First-principles data

tetragonal ScMo2Ga4 (space group #139) was studied in MACE-MPA-0 (machine-learned potential), where its bulk modulus equals 141 GPa.
Within DFT-r2SCAN, a (010) slab of monoclinic Be2CdZnTe3Se (space group #8) (6.2 Å slab) is found to have an electron affinity of 3.80 eV.
Neutral B(i) in trigonal Ti2HfCN2 (space group #156) (24-atom supercell, elemental reference states) was studied in DFT-PBEsol, where its formation energy equals 2.83 eV.
tetragonal Mo4MnPtNi2 (space group #123) was studied in BLYP, where its density of states within about 0.4 eV of the Fermi level equals 0.737 states/eV per atom.
The (100) surface of ZrCoNiSi2 (space group I-4m2) (5.6 Å film) was studied in DFT (LDA), where its net magnetic moment equals 0.02 μB per atom.
A (010) slab of monoclinic Cd2ZnSTe2 (space group #8) (6.6 Å slab) was studied in GLLB-SC, where its calculated smallest direct gap equals 2.876 eV.
tetragonal LuNi2Ge2 (space group #139) was studied in DFT-PBE, where its formation energy equals -0.62 eV per atom.
Ge(As) (site 1 of 2) in trigonal Ga2NAs (space group #156) (x_Ge = 25%) was studied in DFT-PBE, where its lattice constant a equals 3.599 Å, its lattice constant c equals 12.27 Å, its mean distance from the doped site to its 4 nearest neighbours equals 2.457 Å and its change in volume per atom equals -0.904 %.
Experiment gives undoped Si3N4 (P31c) an optical gap of 5.6 eV (powder, diffuse reflectance edge). Within PBE+D3, B(Si) (site 2 of 2) in alpha-trisilicon tetranitride (space group #159) (substituted fraction x = 1/12) is found to have a calculated widest gap near the Fermi level of 4.782 eV and a calculated gap between filled and empty levels of 0.000 eV.
Within DFT-PBEsol, rhombohedral Cs2HF (space group #166) is found to have a lattice constant a of 4.301 Å and a lattice constant c of 21.22 Å.
Neutral Si(i) in rhombohedral Si (elemental silicon) (space group #166) (32-atom supercell at +1% equibiaxial strain parallel to (111), pure elements as reservoirs) was studied in DFT-PBEsol, where its formation energy equals 3.22 eV.
Al substituting for Si (site 3 of 8) in Hf3Zr3Pd2Si8 (space group Pm) (12.5% Al) was studied in DFT-r2SCAN, where its lattice constant a equals 6.725 Å, its lattice constant b equals 3.804 Å, its lattice constant c equals 10.47 Å and its change in volume per atom equals 0.750 %.